| crystal | symmetry | experimental value | method | mean atomic volume [Å³ per atom] |
|---|---|---|---|---|
| Ba2Ag2CoO2Se2 | I4/mmm | volume = 19.85 Å³/atom (298 K, diffraction) | DFT (PBEsol) | 19.0 |